Calculated properties

Measurements on BaCdO2 (Pnma) find a volume of 16.86 Å³/atom (diffraction). r2SCAN gives BaCdO2 (Fdd2) a V/N of 17.6 Å3/atom.